Sb3Cl14Br (I4/m) | r²SCAN0 | calculated bandgap energy: 2.08 eV
HgMgSe2 (#59) | LDA | calculated bandgap energy: 0.00 eV
K2Se5 (#12), 2 GPa | HSE06 | calculated bandgap energy: 1.43 eV
y-Y2Si2O7, (001)-plane biaxial strain: +2% | GLLB-SC | calculated bandgap energy: 9.10 eV
Ta8Co (#139), (001)-plane biaxial strain: -1% | HSE06 | calculated bandgap energy: 0.00 eV
MgCdZn4O6 (#143), (0001)-plane biaxial strain: +1.5% | evGW@r²SCAN | calculated bandgap energy: 3.28 eV
La3In3ZrTe8 (#166) | HSE06 | calculated bandgap energy: 0.19 eV
Pd2AuBi4 (#166), 3 GPa | LDA | calculated bandgap energy: 0.00 eV
SrMnNiGe2 (#5) | PBEsol | calculated bandgap energy: 0.00 eV
C10H6Te2 (#2) | HSE06+D3 | calculated bandgap energy: 2.80 eV
TiNBr (#166), (0001) in-plane biaxial strain of +1.5%, no out-of-plane cell relaxation | evGW0@r²SCAN | calculated bandgap energy: 1.97 eV
GaAsO4 (P21/c) | PBEsol0 | calculated bandgap energy: 3.73 eV
VW4S6Se4 (#156) | HISS | calculated bandgap energy: 0.00 eV
TaNbNi2Si2 (#31), 16 GPa | HISS | calculated bandgap energy: 0.00 eV
W2Mo2S5Te3 (#156), uniaxial strain ∥ [11-20]: -2.4% | HSE06+D3(BJ) | calculated bandgap energy: 0.57 eV
V2MoTe6 (P-6m2) | HSE06 | calculated bandgap energy: 0.51 eV
Pb4GeS5 (#79), (001) in-plane biaxial strain of -2.4%, no out-of-plane cell relaxation | HSE06 | calculated bandgap energy: 0.90 eV
Sn2HfSe5S (#8), lattice parameters set to Sn2PtSe5S values | HSEsol | calculated bandgap energy: 0.75 eV
CsMnSb (P4/nmm) | evGW@r²SCAN | calculated bandgap energy: 1.10 eV
ZrTe5 (#63), +1.5% strain along the [001] axis, no transverse cell relaxation | revPBE0 | calculated bandgap energy: 0.55 eV; vs lab value: unstrained ZrTe5 (orthorhombic Cmcm): band gap = 0.01 eV (single crystal, 2 K, magneto-optical transmission)
CSi4 (Imm2) | HSE06 | calculated bandgap energy: 0.00 eV; vs lab value: Si0.8C0.2 (alloy, amorphous): band gap = 2.0 eV (film, plasma-deposited from SiH4 and C2H4)
HfZrTi2Se8, sheet, +0.5% uniaxial strain in its plane, at right angles to a shortest lattice vector | r2SCAN | calculated bandgap energy: 0.27 eV
Cu2BiScSe4 (Pmm2) | ωB97X | calculated bandgap energy: 4.99 eV
HfAgCuAl (F-43m) | HSE06 | calculated bandgap energy: 0.00 eV
VPt7 (#225), 2 GPa | r2SCAN | calculated bandgap energy: 0.00 eV
MnFe2Pt2Co (#123) | r2SCAN | calculated bandgap energy: 0.00 eV
Sn2GeZnSe4 (Pm) | r2SCAN | calculated bandgap energy: 0.40 eV
MgIr2Si2 (Pmmn) | HSE06 | calculated bandgap energy: 0.00 eV
Au2AsPS8 (#81) | MN12-SX | calculated bandgap energy: 1.56 eV
SrPt2SbGe (P4/nmm) | HLE17 | calculated bandgap energy: 0.00 eV
Li9NS3 (#221) | HSE06 | calculated bandgap energy: 3.51 eV
Co3RuAg6Cu6 (#6), uniaxial strain ∥ [100]: -0.5% | HSE06 | calculated bandgap energy: 0.00 eV